The (110) surface of YScAgCu in P4mm (4.8 Å film) was studied in r²SCAN, where its mean distance to the closest neighbouring atom equals 2.663 Å, its height difference between the highest and lowest nuclei in the film equals 2.606 Å and its minimum distance between any two atoms equals 2.556 Å. Within r2SCAN0, HfZr3Se4H8 in R3m is found to have a calculated band gap of 1.66 eV. Within HSE, a neutral Ni vacancy (VNi) in tetragonal Zr2PdNiCu2Ga2 in P-4m2 (32-site supercell) is found to have a density of electronic states g(E) within roughly 0.4 eV on either side of the Fermi level of 0.317 states/eV per atom. The (10-10) surface of rhombohedral Ba2Au6ZnGa in R-3m (slab thickness = 7.9 Å) was studied in GGA-PBEsol, where its density of electronic states g(E) within roughly 0.2 eV on either side of the Fermi level equals 0.390 states/eV per atom. The (010) surface of monoclinic Sr2ZnAl3 in Cm (slab thickness = 9.4 Å) was studied in HSE, where its density of electronic states g(E) within roughly 0.2 eV on either side of the Fermi level equals 0.561 states/eV per atom. A Nb-on-Zr substitution (NbZr) in orthorhombic ZrSnSe4 in Pmn21 (1 of 4 replaced) was studied in r2SCAN+D3(BJ), where its ΔE_sub equals 1.71 eV. Within r²SCAN, Cu substituting for Ni in Ra2IrNiO6 in Fm-3m (1 in 4) (remark: doubtful: the cell's symmetry or starting geometry may have kept it from a lower structure) is found to have a ΔE_sub of 1.25 eV. Within PBEsol+DMFT, tetragonal Sr2RhAgN in P4/mmm is found to have a largest paramagnetic-state d-shell local moment at long times of 0.066 Bohr magnetons, a highest instantaneous on-site magnetic moment of the d electrons of 1.153 Bohr magnetons and a quasiparticle mass enhancement of 1.049. Within HSE, the (110) surface of tetragonal Na3BrI2 in I4/mmm (slab thickness = 6.3 Å) is found to have a mean distance to the closest neighbouring atom of 3.021 Å, a height difference between the highest and lowest nuclei in the film of 3.531 Å and a minimum distance between any two atoms of 2.892 Å. Within mBEEF, the (010) surface of HfTiNiSi3 in Amm2 (3.7 Å film) is found to have a workfunction of 4.23 eV. Within GGA-PBEsol, a (100) slab of Sr2In2O5 (thickness ≈ 14 Å, indices referred to the ordered cell, Ca substituted for the outermost Sr) is found to have a calculated band gap of 1.35 eV. Within SCAN+rVV10, Zr substituting for Nb (site 3 of 5) in Nb14VSn in P4/mmm (1 in 28) is found to have a density of electronic states g(E) within roughly 0.4 eV on either side of the Fermi level of 1.121 states/eV per atom. A P-on-S substitution (PS) (site 1 of 2) in rhombohedral TaS2H in R3m (1 of 14 replaced) was studied in mBEEF (remark: doubtful: it includes the strain energy of another functional's geometry), where its ΔE_sub equals 2.60 eV. Within rev-vdW-DF2, In2TeSe in P-3m1 is found to have a ΔE_f of -0.37 eV atom⁻¹. PdNi3 in R-3m was studied in GGA-PBEsol, where its density of electronic states g(E) within roughly 0.2 eV on either side of the Fermi level equals 1.620 states/eV per atom, its average electron speed at the Fermi level equals 2.543 10⁵ m/s, its spin polarization near E_F equals -76.09 %, its arithmetic mean of the Voigt and Reuss shear moduli equals 93.22 GPa, its Young's modulus E in the Hill approximation equals 244.7 GPa and its elastic constant C11 equals 364.2 GPa. Within MS-PBEl, a neutral In self-interstitial (In_{i}) in monoclinic ordered In0.375Ga0.125Al0.5N in Pm (32-site supercell) (remark: doubtful) is found to have a net spin magnetisation per cell of 0.333 Bohr magnetons and a largest local magnetic moment (spin contribution) of 0.029 Bohr magnetons. A neutral Sn vacancy (VSn) (site 1 of 3) in orthorhombic AuCu4Sn3 in Pmm2 (32 atoms per supercell, pure elements as reference) was studied in GAM (remark: doubtful: it includes the strain energy of another functional's geometry), where its formation energy E_f equals 1.05 eV. Within r2SCAN+D3(BJ), an atomically thin sheet of orthorhombic ScOBr in Pmmn (3 layers thick) is found to have an electron affinity (EA) of 3.86 eV. A neutral K vacancy in Cs2K2HgAs2 in R-3m (28-atom cell, from the pure elements) was studied in GGA-PBEsol (remark: doubtful), where its formation energy E_f equals 1.58 eV. Co2PtNi2Al5 in P4/mmm was studied in GGA-PBEsol, where its density of electronic states g(E) within roughly 0.2 eV on either side of the Fermi level equals 0.454 states/eV per atom. The (10-10) surface of trigonal MgYAl4 in P-3m1 (slab thickness = 14.3 Å) was studied in GGA-PBEsol, where its workfunction equals 3.55 eV. Within optB86b-vdW, IrNi2 in I4/mmm is found to have a density of electronic states g(E) within roughly 0.4 eV on either side of the Fermi level of 1.682 states/eV per atom. orthorhombic Ca2InGaPN in Imm2 was studied in AM05, where its density of electronic states g(E) within roughly 0.4 eV on either side of the Fermi level equals 0.194 states/eV per atom. Within HSE, a Co-on-Zn substitution (CoZn) in spinel ZnGa2O4 in Fd-3m (1 of 4 replaced) is found to have a calculated widest gap in the density of states around E_F of 3.286 eV, a calculated electronic gap between occupied and empty levels of 3.286 eV, a net spin magnetisation per cell of 3 Bohr magnetons and a largest local magnetic moment (spin contribution) of 2.619 Bohr magnetons. A neutral I vacancy (VI) (site 3 of 3) in orthorhombic ordered Rb0.8K0.2I in Immm (30 atoms per supercell, pure elements as reference) was studied in GGA-PBEsol, where its formation energy E_f equals 3.67 eV. Within HSE, rocksalt CrN (remark: not the ground state) is found to have a density of electronic states g(E) within roughly 0.4 eV on either side of the Fermi level of 0.044 states/eV per atom, a spin polarization near E_F of 84.29 % and a largest local magnetic moment (spin contribution) of 2.681 Bohr magnetons. In the lab, it shows an ordered moment of 2.4 μB (for Cr, in the orthorhombic phase below the Néel point, by neutron diffraction). A P-on-O substitution (PO) (site 2 of 3) in monoclinic Mn4SnO8 in C2/m (1 of 16 replaced) was studied in PBE0 (remark: not the ground state), where its calculated widest gap in the density of states around E_F equals 2.701 eV, its calculated electronic gap between occupied and empty levels equals 2.701 eV, its net spin magnetisation per cell equals 33 Bohr magnetons and its largest local magnetic moment (spin contribution) equals 4.412 Bohr magnetons. Neutral antisite Sb on the Bi sublattice (SbBi) in monoclinic Na2BiSbTe4 in P2/m (32 atoms per supercell, pure elements as reference) was studied in DFT-LDA, where its formation energy E_f equals 0.27 eV. A W-on-Cr substitution (WCr) in rhombohedral Cr3C2 in R-3c (1 of 24 replaced) was studied in r²SCAN (remark: doubtful: the cells may be in different spin or electronic states, so their differences needn't come from the stated change), where its ΔE_sub equals 0.00 eV. Neutral antisite W on the Ru sublattice (WRu) in cubic WRuGe2 in Fm-3m (32-site supercell) was studied in HISS, where its density of electronic states g(E) within roughly 0.4 eV on either side of the Fermi level equals 0.617 states/eV per atom. The (001) surface of TaNb11 in Immm (4.9 Å film) was studied in HSE, where its density of electronic states g(E) within roughly 0.2 eV on either side of the Fermi level equals 0.599 states/eV per atom. Within GGA-PBEsol, Ti6CoCu in I4/mmm is found to have a density of electronic states g(E) within roughly 0.2 eV on either side of the Fermi level of 0.970 states/eV per atom, an arithmetic mean of the Voigt and Reuss shear moduli of 57.78 GPa, a Young's modulus E in the Hill approximation of 152.2 GPa, an elastic constant C11 of 206.9 GPa, an elastic constant C12 of 101.4 GPa and an elastic constant C13 of 116.2 GPa.